Computed values

[PBE0@PBE] LaNO4(110) surface (I4_1/amd), 5.0-Å-thick slab: theoretical band gap = 5.65 eV
[WC] Ti3GaAl2 (P2/m), (001) surface, 20.8 Å film: average DOS within approximately ±0.2 eV of the Fermi level = 1.023 states/eV per atom
[PBE] FePd (R-3m), (11-20) surface, 4.1 Å film: average nearest-neighbor distance = 2.531 Å, film thickness measured between the outermost atomic centers = 2.711 Å, shortest interatomic distance = 2.311 Å
[PBEsol] HfZrTiN3 (Imm2), (010) surface, 8.9 Å film: E_vac − EF = 2.40 eV
[EAM (force field)] PdAu2(001) surface (I4/mmm), 11.8-Å-thick slab: E_surf = 1.11 J/m2
[RPBE] ordered HfSi0.5Ge0.5O4 (Immm): harmonic average of the effective mass of holes over crystal directions = 1.724 m0
[PBEsol] NaLaCd4P4(100) surface (P2/m), 14.0-Å-thick slab: E_surf = 0.54 J/m2
[rVV10] CoB(100) surface (Pnma), 5.1-Å-thick slab: average DOS within approximately ±0.2 eV of the Fermi level = 0.804 states/eV per atom
[MACE-MPA-0 (machine-learned potential)] PtCuSn2 (P-3m1): average volume per atom = 20.3 Å³/atom
[HSE06] InCl, (001) thin film, approximately 9 Å thick: theoretical smallest valence-to-conduction band gap at the same k-point = 2.466 eV
[PBE+D3] wurtzite CdTe (P63mc), (10-10) surface, 8.1 Å film: theoretical smallest valence-to-conduction band gap at the same k-point = 1.444 eV [experiment: CdTe (P63mc): band gap 1.47 eV (film, UV-Vis absorption)]
[r²SCAN+D3(BJ)] 1T-HfSe2, substitutional tantalum impurity at the hafnium site, substitution level 1/9: theoretical largest spacing between adjacent energy levels near the Fermi level = 0.523 eV, theoretical occupied-unoccupied gap = 0.000 eV [experiment: undoped HfSe2 (P-3m1): band gap 1.1 eV]
[r2SCAN] ScGaYAlN4 (Pm): mean nearest-neighbour (NN) distance of aluminum for a coordination number of 4 = 1.919 Å, mean nearest-neighbour (NN) distance of yttrium for a coordination number of 4 = 2.241 Å
[PBE+D3(BJ)] ordered Zr0.5Ti0.5S2 (P-3m1), neutral missing zirconium atom, 24-atom cell, μi = μi(pure element): ΔEf = 8.94 eV
[PBEsol] wurtzite InP(10-10) surface (P6_3mc), 10.8-Å-thick slab: E_surf = 0.59 J/m2 [experiment: InP (F-43m): surface energy 0.86 J/m² ((110) face, fracture surface energy)]
[HSE06+D3(BJ)] ordered Sr0.5Ca0.5H2(010) surface (Pmc2_1), 13.9-Å-thick slab: EA = 1.00 eV
[HSE03] SnO2(010) surface (Pbca), 4.8-Å-thick slab: theoretical smallest valence-to-conduction band gap at the same k-point = 3.733 eV [experiment: SnO2 (P42/mnm): band gap 3.6 eV (n-type)]
[LAK] Cs3SbAsI9 (P3m1): harmonic average of the effective mass of holes over crystal directions = 0.985 m0
[HSE06@PBE] theta-Al2O3, substitutional nitrogen impurity at the oxygen site (site 2 of 3), doped with 16.7% nitrogen (remark: doubtful): theoretical largest spacing between adjacent energy levels near the Fermi level = 2.356 eV [experiment: undoped Al2O3 (θ, C2/m): band gap 7.4 eV]
[PBEsol] NiCuAl3(11-20) surface (P3m1), 6.1-Å-thick slab: average nearest-neighbor distance = 2.415 Å, film thickness measured between the outermost atomic centers = 4.206 Å, shortest interatomic distance = 2.351 Å
[LDA+SOC] SnGe2SeTe2(11-20) surface (P3m1), 8.5-Å-thick slab: EA = 4.34 eV
[r2SCAN] gamma''-FeN(110) surface, 4.4-Å-thick slab (remark: doubtful): theoretical band gap = 0.00 eV
[PBE+D3(BJ)] BiAsF10 (P4/m) (remark: doubtful): a-axis lattice constant = 6.699 Å
[r2SCAN] SrInSn (P6_3/mmc): a-axis lattice constant = 4.813 Å, unit-cell edge length c = 18.94 Å